| Crystal | Symmetry | System | Method | Remark | Result | expt. |
|---|---|---|---|---|---|---|
| BaLaCo2O6 | P4/mmm | alternating spin-up and spin-down (001) planes | PBE | doubtful | total magnetic moment per atom 0.00 μB per atom | Ba0.5La0.5CoO3 (P4/mmm): saturation moment per atom = 0.4 μB (5 K, SQUID magnetometry) |
| Rh2O3 | R-3c | - | PBE | - | unit-cell parameter a 5.176 angstrom; length of lattice vector c 14.02 angstrom; density 7.774 g/cm^3; average distance from each atom to its closest neighbor 2.050 angstrom; distance from oxygen to the closest atom in its first coordination shell 2.050 angstrom; maximum first-shell O–neighbour separation r_max 2.084 angstrom | a = 5.108, c = 13.87 Å (corundum, low-temperature modification), density = 8.2 g/cm³ (hexagonal, 298 K) |
| HfSnO4 | Cmmm | biaxially strained by +1.6% in the (010) plane | PBEsol | - | unit-cell parameter a 6.882 angstrom; unit cell dimension b 6.791 angstrom; length of lattice vector c 3.246 angstrom; density 7.907 g/cm^3; average distance from each atom to its closest neighbor 2.086 angstrom; distance from tin to the closest atom in its first coordination shell 2.091 angstrom | - |
| Ag3SbO3 | R3c | - | MACE-MPA-0 (machine-learned potential) | - | G_VRH 13.77 GPa; Young's modulus E in the Hill approximation 38.14 GPa; elastic modulus C11 60.55 GPa; elastic modulus C12 38.77 GPa; elastic modulus C13 58.73 GPa; elastic modulus C33 125.5 GPa | - |
| ordered Si1.5Ge0.5C | Cm | biaxially strained by -0.8% in the (001) plane | PBEsol | - | V/N 12.8 Å^3/atom | - |
| ordered Sr0.5Ca0.5ZrO3 | Cmmm | - | HSE06@PBE | - | computed VBM–CBM gap 5.13 eV | - |
| SiO2 | C2 | +2% biaxial (001) strain at constant perpendicular cell length | Tersoff (force field) | - | strain energy 6.808 meV per atom; average in-plane stress (σxx + σyy)/2 (tensile > 0) 2.870 GPa | - |
| ordered CdHf0.5Zr0.5O3 | P4/mmm | - | SevenNet-0 (machine-learned potential) | - | bulk modulus K 149 GPa | - |
| BaSr2MgSi2O8 | P-3m1 | - | PBE | - | lowest zone-centre optic mode frequency (negative when imaginary) 48.61 cm⁻¹ | - |
| CsPbI2Br perovskite | P4/mmm | - | PBEsol | - | V/N 46.1 Å^3/atom | CsPbI2Br (P21/m): volume = 48.16 Å³/atom (295 K, diffraction) |
| Cu5NiSn2 | Amm2 | pressure: 2.5 GPa | PBE | - | density of states at the Fermi energy 0.383 states/eV per atom | - |
| wurtzite AlN | P63mc | -1% uniaxial strain along [0001] | PBEsol | - | unit-cell parameter a 3.122 angstrom; length of lattice vector c 4.939 angstrom; density 3.266 g/cm^3; average distance from each atom to its closest neighbor 1.891 angstrom; distance from nitrogen to the closest atom in its first coordination shell 1.891 angstrom; maximum first-shell N–neighbour separation r_max 1.898 angstrom | unstrained AlN (P63mc): a = 3.111, c = 4.978 Å; unstrained AlN (point group 6mm, P63mc): density = 3.26 g/cm³ |
| ordered Ta0.5Nb0.5Co3 | P4/mmm | under uniaxial strain of -1% in the [100] direction | MACE-MPA-0 (machine-learned potential) | - | strain energy 0.804 meV per atom; uniaxial stress (+ tensile, − compressive) -2.089 GPa | - |
| ordered HgS0.6Se0.4 | I-4m2 | - | PET-OMAD-S (machine-learned potential) | - | elastic modulus C44 21.46 GPa; Poisson's ratio (Voigt–Reuss–Hill average) 0.384; polycrystalline longitudinal elastic wave velocity vl 3.034 km s⁻¹; speed of sound (shear waves, polycrystal) 1.318 km s⁻¹; Debye characteristic temperature from elastic data 148.3 K | - |
| TlHgCl3 | Pm-3m | - | PET-MAD-S 1.6 (machine-learned potential) | - | lowest zone-centre optic mode frequency (negative when imaginary) -38.51 cm⁻¹ | - |
| ordered Mg0.5Cd0.5Sn0.5Ge0.5O3 | R3 | uniaxial [1-100] strain of +2%, laterally clamped | r2SCAN | - | electron effective mass m* 0.25 m_e | - |
| RuPdPt2Ge4 | Pm | - | PBEsol | - | V/N 15.7 Å^3/atom | - |
| SnHgSe2 | Cm | biaxially strained by -0.5% in the (001) plane | PBE+D3(BJ) | - | maximum first-shell Sn–neighbour separation r_max 2.730 angstrom; (001) out-of-plane strain 1.137 % | - |
| AgScO2 | R-3m | - | LDA | - | density 6.463 g/cm^3; average distance from each atom to its closest neighbor 2.197 angstrom; unit-cell parameter a 3.148 angstrom; length of lattice vector c 16.61 angstrom; average nearest-neighbor distance at the 6-coordinate Ag site 2.507 angstrom | a = 3.211, c = 18.538 Å (3-layer polytype, powder) |
| Tl3TaSe4 | I-43m | - | RPBE | - | computed minimum direct band gap 2.248 eV | - |
| SrCa2Cr6Ge6 | Immm | - | PBE | - | V/N 18.7 Å^3/atom | - |
| Mn6Pt5Cu | Pmmm | biaxially strained by -0.8% in the (010) plane | PBE | - | density of states within about 0.4 eV of the Fermi energy 0.583 states/eV per atom; spin polarization near EF -20.80 %; max. atomic spin moment ms 3.808 Bohr magnetons; strain energy 0.598 meV per atom | - |
| Pt3NiAl4 | R3 | - | PET-OMat-S (machine-learned potential) | - | V/N 14.3 Å^3/atom | - |
| cubic GaN | - | pressure: 3 GPa | optB88-vdW | - | electron effective mass m* 0.15 m_e | GaN (zincblende, F-43m) at ambient pressure: electron mass = 0.15 m_e (band edge) |